## Te₄O₉ (R3̄, No. 148)
r2SCAN+rVV10 results
crystal density: 5.98 g cm⁻³
formation energy with respect to competing phases: -6 meV/atom
cohesive energy of the solid: 3.84 eV/atom
expt.: density 5.9 g/cm³ (single crystal)

## spinel CdAl₂O₄
AFQMC on cohesion (against r2SCAN) results
cohesive energy correction ΔE_coh from AFQMC: 0.02 eV/atom

## Cs₂RbAu₃As₂ (0001) (R3̄m, No. 166)
r2SCAN+rVV10 results
ionization potential (IP): 2.3 eV

## KNiPO₄ (Pna2₁, No. 33)
r2SCAN+U results
crystal density: 3.26 g cm⁻³
formation energy with respect to competing phases: 28 meV/atom

## La₂IrGe₃ (P6/mmm, No. 191)
r2SCAN results
crystal density: 8.29 g cm⁻³
formation energy with respect to competing phases: -25 meV/atom
cohesive energy of the solid: 5.37 eV/atom
N(EF): 0.45 per eV per atom

## SrRuSi (P4/nmm), (001) surface
r2SCAN results
work function: 2.6 eV

## Y3CdN (Pm-3m)
r2SCAN results
volume: 22 Å³/atom

## Fe₃Ru (P6̄m2, No. 187), non-spin-polarized
r2SCAN results
crystal density: 10.19 g cm⁻³
cohesive energy of the solid: 4.48 eV/atom
N(EF): 1.118 per eV per atom

## BeSiAsP (Cc, No. 9)
r2SCAN+rVV10 results
volume: 18 Å³/atom

## Nb4AlC2 (P63/mmc)
derived from r2SCAN and from the RPA on formation and cohesion (on r2SCAN's orbitals) results
absolute difference between the RPA and DFT formation energies: 0.012 eV/atom

## Ho₃CuGeS₇ (P6₃, No. 173)
r2SCAN results
remark: 4f moments left out
net spin moment: 0.0 Bohr magnetons per atom

## Ca₅Al₆O₁₄ (Cmc2₁, No. 36)
r2SCAN results
volume: 13 Å³/atom
expt.: volume 12.70 Å³/atom (diffraction)

## NaSb (P2₁/c, No. 14)
r2SCAN results
G-modulus: 11 GPa
Young modulus: 28 GPa

## Th₂C (100) (Fd3̄m, No. 227)
r2SCAN results
surface energy: 1.0 J/m^2

## SrY₂Te₄ (P2/m, No. 10)
HSE06 results
calculated band gap Eg: 1.4 eV

## Ca₂AuN (011) (Cmcm, No. 63)
r2SCAN results
surface energy: 0.8 J/m^2

## CePdPtGe₂ (112) (P4/nmm, No. 129)
r2SCAN results
surface energy: 1.1 J/m^2

## C₁₆H₁₀N₂ (P2₁/c, No. 14)
r2SCAN+D4 results
net spin moment: 0.0 Bohr magnetons per atom

## CrTe₃ (P2₁/c, No. 14)
r2SCAN results
G-modulus: 12 GPa
Young modulus: 29 GPa

## Ni₆GaSn (P4/mmm, No. 123)
r2SCAN+Gutzwiller results
DFT+Gutzwiller mass renormalization: 1.12
r.m.s. on-site magnetic moment per Cartesian component at the largest-moment site (Gutzwiller method): 0.93 μB

## CaAg₄Ga₂ (I4/mmm, No. 139)
derived from r2SCAN and from the RPA on the volume (on r2SCAN's orbitals) results
contraction due to the RPA correction: 0.8 %

## AcSb (Fm3̄m, No. 225)
HSE06 results
remark: without spin-orbit coupling
calculated band gap Eg: 0.1 eV

## Ca₅V₃O₁₂ (Pnma, No. 62)
r2SCAN+U results
remark: the magnetic order is undecided
net spin moment: 0.1 Bohr magnetons per atom

## Zr₅NiSb₃ (0001) (P6₃/mcm, No. 193), non-spin-polarized
r2SCAN results
surface energy: 1.4 J/m^2

## Ag₆Ga₅ (Cm, No. 8)
r2SCAN results
volume: 17 Å³/atom

## Mn₃(P₂O₇)₂ (P2₁/c, No. 14)
r2SCAN+U results
incompressibility: 61 GPa

## La₄BiTe₃ (I4/mmm, No. 139)
r2SCAN results
enthalpy of formation: -1.7 eV/atom

## BiMoO₄ (Pna2₁, No. 33)
r2SCAN results
remark: the magnetic order is undecided
largest atomic magnetic moment: 0.48 μB
μ0M: 0.13 T
lowest energy among non-FM spin configurations, referenced to FM: 2 meV per magnetic atom

## KScSiO₄ (Pnma, No. 62)
r2SCAN results
r2SCAN-calculated ε_inf: 3.17

## Tm₂Ni₃In₅ (010) (Cmc2₁, No. 36), non-spin-polarized
r2SCAN results
surface energy: 1.1 J/m^2

## zinc blende GeSi (F4̄3m, No. 216)
r2SCAN results
volume: 21 Å³/atom

## CdCr2Te4 (Fd-3m)
r2SCAN results
enthalpy of formation: -0.5 eV/atom